DFT results

Task: estimate the v2-sregTM result for Zr3S4Te2 (P3m1).
Answer: electronic DOS in a window of about ±0.2 eV centered on the Fermi energy 0.244 states/eV per atom

Task: estimate the r²SCAN result for C7H6ClNO2 (P-1) (P = 1.5 GPa) (remark: doubtful).
Answer: hole effective mass (harmonic mean over directions) 3.409 m_e

Task: estimate the PBEsol result for HfNiSi3 (Cmmm).
Answer: Debye temperature Θ_D from the average sound velocity 488.8 K

Task: estimate the LAK result for Au5NiAs (P4/mmm) (remark: doubtful: it includes the strain energy of another functional's geometry).
Answer: formation energy 0.24 eV per atom

Q: What does r²SCAN give for Pd9Ni2Au (P4/mmm)?
A: The magnetization M is 0.39 μ_B/atom.

Task: estimate the r²SCAN result for P2-type sodium cobalt oxide (applied [1-100]–[0001] shear of +1.5%) (remark: doubtful).
Answer: conduction-band effective mass 1.14 m_e

Measurements on C6H10INO2 (P-1) find a volume of 10.57 Å³/atom (293 K, diffraction).
Task: estimate the r²SCAN+D3(BJ) result for C6H10INO2 (P-1).
Answer: average volume per atom 9.9 Å³/atom

Measurements on AlSb (F-43m) find a Poisson's ratio of 0.33 (zincblende), a microindentation hardness of 400 kgf/mm² (zinc blende, 20 g load, PMT-3 microhardness tester), a longitudinal speed of sound of 4.85 km/s (298 K), a transverse speed of sound of 2.84 km/s and a Debye temperature of 292 K (zincblende, 300 K).
Task: estimate the PBEsol result for B3 aluminum antimonide.
Answer: ν_H 0.273, Vickers hardness H_V from an empirical formula 4.390 GPa, longitudinal acoustic velocity (polycrystalline average) 4.683 km/s, speed of sound (shear waves, polycrystal) 2.618 km/s and Debye temperature Θ_D from the average sound velocity 282.1 K

Q: What does PBEsol give for beta-TaNO (P21/c)?
A: The conduction-band effective mass is 0.79 m_e.

Experimentally, unstrained Bi2Se3 (R-3m) has an electron mass of 0.155 m_e.
Q: What does PBEsol give for guanajuatite (bismuth selenide) (ε_biax = -1.5% in the (001) plane)?
A: The conduction-band effective mass is 0.22 m_e.

Task: estimate the RPA@r²SCAN result for rock-salt vanadium carbide (remark: doubtful: it includes the strain energy of another functional's geometry).
Answer: total-energy difference E − E_Cmcm -498.5 meV per atom

Task: estimate the PBEsol result for SrCu2O3 (Cmmm) (applied [001]–[010] shear of +2.4%).
Answer: electronic DOS in a window of about ±0.2 eV centered on the Fermi energy 0.312 states/eV per atom, strain energy 0.440 meV per atom and shear stress τ 0.442 GPa